When Ni2In3 (P-3m1) is measured, the volume is 17.65 Å³/atom (diffraction). Calculations on intermetallic Ni2In3 (P-3m1, #164) with PBE yield an average volume per atom of 18 Å³ per atom.

Calculations on VMo3Te5S3 (Pm, #6) with r2SCAN+D3(BJ) yield an average volume per atom of 22 Å³ per atom.

With BLYP, we obtain for Na2TaNbO6 (sodium tantalum niobium oxide) (C2, #5) an average volume per atom of 14 Å³ per atom.

With PET-OMAD-S (machine-learned potential), we obtain for intermetallic PdPtSn8 (C222, #21) an average volume per atom of 23 Å³ per atom.

With PBE+D3(BJ), we obtain for InSbTe3 (R3m, #160) an average volume per atom of 31 Å³ per atom.

With PET-OMAD-S (machine-learned potential), we obtain for In2GaAlN4 (indium gallium aluminum nitride) (Pm, #6) an average volume per atom of 13 Å³ per atom.

With PBE, we obtain for SrMg2N2 (strontium magnesium nitride) (P-3m1, #164) an average volume per atom of 15 Å³ per atom.

With MACE-MPA-0 (machine-learned potential), we obtain for GeSiO4 (Cmmm, #65) an average volume per atom of 9 Å³ per atom.

Calculations on GeBi2Se4 (R3m, #160) with rev-vdW-DF2 yield an average volume per atom of 27 Å³ per atom.

Calculations on HgZnTe2 (mercury zinc telluride) (P-4m2, #115) with Stillinger-Weber (force field) yield an average volume per atom of 31 Å³ per atom.

With PET-OMAD-S (machine-learned potential), we obtain for Cd4ZnSeS4 (Cm, #8) an average volume per atom of 24 Å³ per atom.

Experimentally, AgI (F-43m) has a volume of 34.31 Å³/atom (diffraction). Calculations on zinc-blende AgI with MACE-MPA-0 (machine-learned potential) yield an average volume per atom of 37 Å³ per atom.

Calculations on intermetallic W2Co5Mo (Cmmm, #65) with PBEsol yield an average volume per atom of 12 Å³ per atom.

With PBEsol, we obtain for Zn2BVAs4 (I-4, #82) an average volume per atom of 19 Å³ per atom.

With r2SCAN, we obtain for V3BiSb (R-3m) an average volume per atom of 18 Å³ per atom.

With LDA, we obtain for zinc-blende HfC an average volume per atom of 15 Å³ per atom.

Calculations on Li4Ga4SiGe3 (P-43m, #215) with PET-OMat-S (machine-learned potential) yield an average volume per atom of 18 Å³ per atom.

When Zr3Al (Pm-3m) is measured, the volume is 21.18 Å³/atom (diffraction). Calculations on Zr3Al (P63/mmc) with PET-OMAD-S (machine-learned potential) yield an average volume per atom of 20 Å³ per atom.

Calculations on TiNbN2 (I41/amd) with r2SCAN yield an average volume per atom of 10 Å³ per atom.

With PBEsol, we obtain for intermetallic LaY (P-6m2, #187) an average volume per atom of 33 Å³ per atom.

With PBE, we obtain for In4SbAs3 (Cm, #8) an average volume per atom of 31 Å³ per atom.

With PBE, we obtain for intermetallic NbAl (P-6m2, #187) an average volume per atom of 17 Å³ per atom.

Calculations on Bi3SbTe6 (Cm, #8) with PBE+D4 yield an average volume per atom of 33 Å³ per atom.

Experimentally, GaTeCl (Pnnm) has a volume of 28.80 Å³/atom (diffraction). With PBE+D3(BJ), we obtain for GaTeCl (Pnnm, #58) an average volume per atom of 28 Å³ per atom.

With PBEsol, we obtain for HfZr2S6 (hafnium zirconium sulfide) (P-3m1, #164) an average volume per atom of 18 Å³ per atom.

Calculations on Mo3Se2S4 (P1) with GFN1-xTB (tight binding) (remark: doubtful: it relaxed to a cell whose proportions differ from the given one's by over 8%) yield an average volume per atom of 18 Å³ per atom.

Calculations on HfSeTe (P3m1, #156) with PBE+D3(BJ) yield an average volume per atom of 26 Å³ per atom.

When MgAg3 (Pm-3m) is measured, the volume is 17.34 Å³/atom (diffraction). Calculations on L12 MgAg3 (Pm-3m, #221) with EAM (force field) yield an average volume per atom of 18 Å³ per atom.

In experiments on FeB (Pnma), the volume is 8.23 Å³/atom (300 K, diffraction). Calculations on FeB (iron boride) (I41/amd, #141) with PBEsol yield an average volume per atom of 8 Å³ per atom.

With EAM (force field), we obtain for intermetallic FeCoPtNi (Pm, #6) an average volume per atom of 12 Å³ per atom.

Calculations on Y2Al3As2 (yttrium aluminum arsenide) (C2/m, #12) with PET-MAD-S 1.6 (machine-learned potential) yield an average volume per atom of 20 Å³ per atom.

Measurements on GaAs (F-43m) find a volume of 22.59 Å³/atom (diffraction). Calculations on GaAs (Cmc21) with PBEsol+D3 yield an average volume per atom of 23 Å³ per atom.